At the HSE level, AlBO3 [R-3c] shows a calculated band gap of 7.2 eV.
At the HSE level, Ca2SnGe3Te6 [Pm] shows a calculated band gap of 1.2 eV.
According to r²SCAN, AgAlS2 [R-3m] has a calculated band gap of 2.2 eV. Experimentally, AgAlS2 (chalcopyrite, I-42d) has a band gap of 3.13 eV.
At the GW (G0W0 from r2SCAN) level, KAg2PS4 [I-42m] shows a calculated band gap of 2.5 eV. When it is measured, the band gap is 2.92 eV (powder, optical absorption edge).
At the HSE level, Li4SiS4 [Pnma] shows a calculated band gap of 4.4 eV.
At the GGA-PBEsol level, Rb2Nb4O5F2 [I4/mmm] shows a calculated band gap of 0.0 eV.
According to HSE, TlCu2I3 [Cmcm] has a calculated band gap of 2.9 eV.
At the r2SCAN+rVV10 level, Li2TaNbO6 [R3] shows a calculated band gap of 4.1 eV.
According to GGA-PBEsol, LuRh3B2 [P6/mmm] has a calculated band gap of 0.0 eV.
According to HSE, MnCl3 [P31] has a calculated band gap of 1.6 eV.
According to r²SCAN, La2ZnNiO6 [R-3] has a calculated band gap of 1.3 eV.
At the r2SCAN+rVV10 level, ScNiGe [Pnma] shows a calculated band gap of 0.0 eV.
According to HSE, BaZn2N2 [I4/mcm] has a calculated band gap of 1.7 eV.
At the HSE level, Cs2PdCl2F4 [I4/mmm] shows a calculated band gap of 2.9 eV.
According to HSE, NaTiON [Pbcm] has a calculated band gap of 0.9 eV.
At the HSE level, K3OCl [Pm-3m] shows a calculated band gap of 2.2 eV.
According to HSE, LaBiPo [P4/nmm] has a calculated band gap of 0.0 eV.
According to HSE06+D3, AgHgGaTe3 [Cc] has a calculated band gap of 0.8 eV.
At the HSE level, Ba2LaTaO6 [C2/m] shows a calculated band gap of 5.1 eV.
According to r2SCAN+D4, NbSeCl [C2/m] has a calculated band gap of 0.0 eV.
According to GGA-PBEsol, Ta4RuP [P4/mcc] has a calculated band gap of 0.0 eV.
At the HSE level, GaAlN2 [P-4m2] shows a calculated band gap of 4.1 eV.
According to HSE, In2Se3 [Cm] has a calculated band gap of 1.2 eV. Measurements on In2Se3 (phase not stated) find a band gap of 1.29 eV (indirect).
According to HSE, CsBiOBr2 [P4/mmm] has a calculated band gap of 0.0 eV.